First-principles data

| Crystal | Space group | System | Theory | Remark | Result | lab value |
|---|---|---|---|---|---|---|
| zinc peroxide | Pa-3 | biaxially strained by -0.5% in the (110) plane | DFT-r2SCAN | - | volume 10 Å³ per atom | - |
| Rb2AuI | Fm-3m | - | DFT-r2SCAN | - | E_f -1.0 eV atom⁻¹ | - |
| Cu2AuBiSe4 | I-42m | - | SevenNet-0 (machine-learned potential) | doubtful: the cell and its end members may not have kept one structure | excess enthalpy over a mechanical mixture of I-42m Cu3BiSe4 and I-42m Au3BiSe4 -16.29 meV/atom | - |
| white tin (tin) | - | biaxially strained by +2.4% in the (100) plane | DFT-r2SCAN | - | bulk resistivity at room temperature 15 μΩ·cm | unstrained Sn (I41/amd): resistivity = 11.4 μΩ cm (average value) |
| scheelite-type LuVO4 | I41/a | +1.2% biaxial strain in the (110) plane | DFT-PBEsol | - | volume 11 Å³ per atom | unstrained LuVO4 (I41/amd): volume = 12.80 Å³/atom (298 K, diffraction) |
| AgAuBr2Cl2 | P-1 | - | SevenNet-0+D3(BJ) (machine-learned potential) | - | volume 26 Å³ per atom | - |
| ordered Ba0.75Ca0.25 | Pmm2 | - | DFT-HSE06 | - | N(E) within ~0.2 eV of EF 1.096 states/eV per atom | - |
| Pb3STeSe | Cmcm | - | evGW0@r2SCAN | - | calculated E_gap 0.6 eV | - |
| Ca4La2AlInO2 | I4/mmm | - | DFT-r2SCAN | - | E_f -1.5 eV atom⁻¹ | - |
| strontium disulfide | I4/mcm | at 1.5 GPa | HSE06+BSE | - | lowest direct exciton binding energy 0.387 eV; n at 589 nm including e–h interaction 2.473 | - |
| ZrGaCd2 | I4/mmm | - | PET-OMAD-S (machine-learned potential) | - | shear modulus (VRH average) 17.71 GPa; Hill Young's modulus EH 49.77 GPa; stiffness matrix element C11 114.4 GPa; stiffness matrix element C12 113.3 GPa; stiffness matrix element C13 61.03 GPa; stiffness matrix element C33 105.3 GPa | - |
| K2MgGeSe4 | I-42m | biaxially strained by +2.4% in the (110) plane | r2SCAN+D3(BJ) | - | average ε∞ 4.603; mean long-wavelength refractive index 2.145 | - |
| Sn2Si3C3 | Pm | - | DFT-PBEsol | - | E_f 0.3 eV atom⁻¹ | - |
| TiSnPtS6 | P3m1 | - | rVV10 | - | softest optical mode frequency at q = 0 (negative if unstable) 22.21 cm^-1 | - |
| AlGa3GeAs2Se | Cm | - | DFT-HSE06 | - | average nearest-neighbor distance around Ga (CN = 4) 2.485 Å; average nearest-neighbor distance around Al (CN = 4) 2.469 Å | - |
| D022 NbPd3 | - | biaxially strained by -1.5% in the (110) plane | DFT-PBEsol | - | softest optical mode frequency at q = 0 (negative if unstable) 153.8 cm^-1 | - |